DFT results

When LaLuN₂ (space group R3̄m, no. 166) is calculated with vdW-DF-C09, the calculated band gap is 0.00 eV.
When MoZrS₄ (space group Cm, no. 8) is calculated with HSE06+D3(BJ) (remark: without LO-TO splitting), the highest Γ-point phonon frequency is 418 cm^-1.
We ran HSE on Sn₆SiO₈ (space group F4̄3m, no. 216) (at 2.5 GPa) and found that its V/N is 17.7 Å³/atom. As measured, Sn6SiO8 (P63mc) at ambient pressure has a volume of 18.77 Å³/atom (diffraction).
We ran r²SCAN+D3(BJ)-ATM on LuAlNb2O8 (space group Cm) and found that its heat of formation is -3.16 eV/atom.
We ran r²SCAN on Ta2Ti3CN4 (space group P3m1) and found that its net spin moment is 0.09 Bohr magnetons per atom.
We ran r²SCAN on zinc-blende BeS (space group F4̄3m, no. 216) (-1.5% biaxial strain in the (111) plane) and found that its V/N is 14.1 Å³/atom.
We ran HSE on Zn₃Cd₂SnTe₆ (space group P3m1, no. 156) and found that its calculated min. direct gap is 1.612 eV.
When ordered ZrS₁.₅Se₀.₅ (space group Pm, no. 6) is calculated with r²SCAN+D3(BJ), the mass per unit volume is 4.256 g/cm^3, the average nearest-neighbor distance is 2.558 Å, the cell parameter a is 6.219 Å, the lattice constant b is 3.595 Å, the cell parameter along the c axis is 6.566 Å and the lattice parameter β (conventional cell) is 108.1 °.
When Sn₂Ag₂LaSr (space group P3̄m1, no. 164) is calculated with GGA-PBEsol, the K0 is 51 GPa.
We ran r²SCAN on LiYO₂ (space group R3̄m, no. 166) and found that its strong-absorption onset (α = 10 μm⁻¹) is 4.838 eV, its R(589 nm) is 8.882 %, its n(589 nm) is 1.849, its Im(ñ) at 589 nm is 0.000, its n(193 nm) is 2.224 and its Im(ñ) at 193 nm is 0.566.
When GaN (-1.2% uniaxial strain along [11-20]) is calculated with HSE, the V/N is 11.3 Å³/atom. Experiment gives unstrained GaN (P63mc) a volume of 11.52 Å³/atom (diffraction).
We ran HSE on Ga₄NPAs₂ (space group Amm2, no. 38) and found that its density of states within about 0.2 eV of the Fermi energy is 0.041 states/eV per atom.
We ran BLYP+U on HfKF₅ (space group Immm, no. 71) and found that its V/N is 21.5 Å³/atom.
We ran GGA-PBEsol on NbKS₃ (space group R3̄, no. 148) and found that its heat of formation is -1.08 eV/atom.
We ran GGA-PBEsol on MgSbSeSI (space group C2/m) and found that its K0 is 39 GPa.
We ran HSE on Al₃RhS₆ (space group R3̄, no. 148) (-0.8% uniaxial strain along [0001]) and found that its calculated min. direct gap is 2.186 eV.
When GaAlP2 (space group C2/m) (at 0.5 GPa) is calculated with GGA-PBEsol (remark: without LO-TO splitting), the highest Γ-point phonon frequency is 466 cm^-1.
We ran r²SCAN on Cu₅ScS (space group P4/mmm, no. 123) and found that its density of states within about 0.2 eV of the Fermi energy is 0.487 states/eV per atom.
When ZnIr₂Si (space group P4/mmm, no. 123) is calculated with GGA-PBEsol (remark: without LO-TO splitting), the highest Γ-point phonon frequency is 413 cm^-1.
We ran HSE06+D3(BJ) on SbOBr (space group P4/nmm, no. 129) and found that its heat of formation is -1.15 eV/atom.
When CuZnInSe3 (space group Cm) is calculated with HSE, the calculated band gap is 0.96 eV.
When ordered CdS₀.₈Se₀.₂ (space group Cm, no. 8) (+4.5% uniaxial strain along [010], other dimensions held) is calculated with Stillinger-Weber (force field), the strain energy is 17.25 meV per atom and the uniaxial normal stress (compression negative) is 4.690 GPa.
When CdZn₂BeTe₄ (space group P4̄2m, no. 111) is calculated with r²SCAN, the lowest zone-center optical phonon frequency (negative if imaginary) is 48.93 cm^-1, the mean electronic dielectric constant ε∞ is 7.546 and the n_avg (long-wavelength limit, mean over directions) is 2.747.
We ran r²SCAN on Ga₄In₂N₃Sb₃ (space group P3m1, no. 156) and found that its heat of formation is 0.08 eV/atom.
We ran HSE on SnAuPr (space group P6₃mc, no. 186) and found that its calculated band gap is 0.00 eV.
We ran TASK on Ga5PAs3Sb (space group R3m) and found that its calculated band gap is 0.56 eV.
We ran optPBE-vdW on Mo₄W₂TaTi (space group P4/mmm, no. 123) (remark: doubtful: it includes the strain energy of another functional's geometry) and found that its heat of formation is -0.14 eV/atom.
We ran MACE-MPA-0+D3(BJ) (machine-learned potential) on ordered Cd₀.₈Zn₀.₂Te (space group R3m, no. 160) and found that its c44 is 9.59 GPa, its Voigt-Reuss-Hill Poisson ratio ν_VRH is 0.371, its vL (polycrystal) is 3.159 km/s, its polycrystalline shear wave velocity is 1.432 km/s and its elastic-constant Debye temperature TD is 148.8 K.
We ran r²SCAN on AlGa₂YN₄ (space group Pmm2, no. 25) and found that its heat of formation is -1.03 eV/atom.
When Al₆Cu₂Pt₃Ru (space group I4mm, no. 107) is calculated with HISS, the V/N is 13.6 Å³/atom.
When NbGaF₆ (space group Fm3̄m, no. 225) is calculated with SevenNet-0 (machine-learned potential), the lowest zone-center optical phonon frequency (negative if imaginary) is -59.95 cm^-1.
When wurtzite ZnTe (+1.5% uniaxial strain along [11-20]) is calculated with HSE, the calculated min. direct gap is 2.189 eV. As measured, ZnTe (P63mc) has a band gap of 2.3 eV (nanostructure, micro-photoluminescence of single nanowires at room temperature).